## Mo2V2C3 [C2/m], dilute Cu dopant
r²SCAN results
heat of solution of Cu: 1.91 eV
heat of solution of Cu at saturation: 1.91 eV
change of volume by one atom of Cu: -1.0 Å³
excess of the heat at saturation over that from the element: 0.00 eV

## ordered Ga0.25Al0.75N [Pm], start: r²SCAN
G0W0@r2SCAN results
least direct gap by G0W0 from r2SCAN: 5.53 eV
excess of the least direct gap over the band gap by G0W0 from r2SCAN: 0.00 eV
measured: Ga0.25Al0.75N (alloy, wurtzite, P63mc): band gap = 5.25 eV (film, 300 K, deep-UV photoluminescence)

## Sn3Hf5 [P63/mcm]
r²SCAN results
bulk modulus: 121 GPa

## MoCl3 [P-31c], (0001) surface
r2SCAN+U+rVV10 results
ionization potential: 7.50 eV

## BiAs2S4 [P1]
r2SCAN+rVV10 results
formation energy: -0.18 eV per atom

## Cd4OS3 [Pmn21]
r2SCAN+rVV10, without spin-orbit coupling, over all directions results
mean electron effective mass: 0.15 electron masses

## BiScO3 [R3c], (11-20) surface
r²SCAN results
remark: perhaps lowered by a distortion
surface energy: 1.09 J/m²

## Al8Mg3La [P3m1]
r²SCAN results
formation energy: -0.14 eV per atom